Computed values

At the DFT-PBEsol level, Ag₆P₂O₆SeS [R3, no. 146] shows a volume of 16.6 Å³ per atom. At the DFT-PBEsol level, CaZrGeO₅ [P1̄, no. 2] shows a volume of 13.2 Å³ per atom. At the DFT-r2SCAN level, FrTlBr₂ [R3̄m, no. 166] shows a volume of 44.0 Å³ per atom. According to DFT-r2SCAN, Ir₇Rh [Fm3̄m, no. 225] has a volume of 14.1 Å³ per atom. At the DFT-PBEsol level, CdO (cadmium oxide) [I4/m, no. 87] (+1.2% uniaxial strain along [100]) shows a volume of 19.1 Å³ per atom. In experiments on unstrained CdO (Fm-3m), the volume is 12.95 Å³/atom (diffraction). According to Stillinger-Weber (force field), Hg₄CdSeTe₄ [R3m, no. 160] has a volume of 32.6 Å³ per atom. According to r2SCAN+SOC, Cu₃VS₃Se [R3m, no. 160] (-0.75% uniaxial strain along [11-20]) has a volume of 19.9 Å³ per atom. According to PET-OMat-S (machine-learned potential), ZrAuGa [F4̄3m, no. 216] has a volume of 20.9 Å³ per atom. According to PET-OMAD-S (machine-learned potential), BaSb [C2/m, no. 12] has a volume of 38.3 Å³ per atom. At the DFT-PBEsol level, Mo2CoB2 [Immm] (+0.5% biaxial strain in the (001) plane) shows a volume of 10.1 Å³ per atom. According to MACE-MPA-0+D3(BJ) (machine-learned potential), CaMgAsCl [R-3m] (at 6 GPa) has a volume of 21.5 Å³ per atom. According to OFR2, Cu₂ZrP₂ [P3̄m1, no. 164] has a volume of 15.2 Å³ per atom. According to DFT-PBEsol, AgCuF6 [R-3] has a volume of 13.4 Å³ per atom. According to DFT-PBEsol, VCr [C2/c] has a volume of 11.9 Å³ per atom. According to DFT-r2SCAN, NbAl₃ (niobium trialuminide) [P6₃/mmc, no. 194] has a volume of 15.8 Å³ per atom. At the DFT (LDA) level, trigonal selenium (remark: doubtful: it relaxed to a cell whose proportions differ from the given one's by over 8%) shows a volume of 23.0 Å³ per atom. Experiment gives Se (P3121) a volume of 26.10 Å³/atom (diffraction). At the DFT-PBEsol level, MgHf₃O₄ [Pm3̄m, no. 221] shows a volume of 11.4 Å³ per atom. At the PET-OMAD-S (machine-learned potential) level, ZrTiGe2O8 [Immm] shows a volume of 10.5 Å³ per atom. At the Stillinger-Weber (force field) level, Hg3ZnSTe3 [R3m] (-1.2% biaxial strain in the (11-20) plane) shows a volume of 29.6 Å³ per atom. At the DFT-HSE06 level, FrBiBr6 [R-3] shows a volume of 40.6 Å³ per atom. At the DFT-PBEsol level, CdZn₂HgSeTe₃ [Cm, no. 8] (+1% biaxial strain in the (001) plane) shows a volume of 29.7 Å³ per atom. At the DFT-r2SCAN level, MgZn₂SeTe₂ [P3m1, no. 156] shows a volume of 28.0 Å³ per atom. At the DFT-PBEsol level, PdNi₂Cd₃ [P4/mmm, no. 123] shows a volume of 15.1 Å³ per atom. At the PBE0+SOC level, LuSF [P4/nmm, no. 129] shows a volume of 15.4 Å³ per atom. In experiments on LuSF (R-3m), the volume is 18.72 Å³/atom (diffraction). At the DFT (LDA) level, Ca₄BiTe₂Br [I4/mmm, no. 139] (at 0.5 GPa) shows a volume of 29.4 Å³ per atom. At the BEEF-vdW level, CdCu₂O₃ [Pmmn, no. 59] shows a volume of 12.8 Å³ per atom. According to DFT-HSE06, SrCoO6Br [P312] has a volume of 12.3 Å³ per atom. At the PBEsol+D3 level, KF₂ [R3̄m, no. 166] shows a volume of 20.2 Å³ per atom. At the DFT (LDA) level, ScAgS₂ [P3m1, no. 156] shows a volume of 19.4 Å³ per atom. According to DFT (LDA), In₂GeS [I4̄2d, no. 122] has a volume of 26.5 Å³ per atom. At the non-SCC DFTB (tight binding) level, moganite (SiO2) [C2/c] (+1.5% biaxial strain in the (100) plane) shows a volume of 12.9 Å³ per atom. In experiments on unstrained SiO2 (C2/c), the volume is 12.67 Å³/atom (298 K, diffraction). At the HSE03 level, Zr₂SiGe [Pmn2₁, no. 31] shows a volume of 18.1 Å³ per atom.